Calculated properties

MS2 run on CsCl-type TiRh finished: volume = 14.8 Å³ per atom [expt.: TiRh (P4/mmm): volume 14.95 Å³/atom (diffraction)]
r2SCAN+SOC run on Pd2CuSn (I4/mmm, tetragonal), -4.5% (010) biaxial strain finished: volume = 15.1 Å³ per atom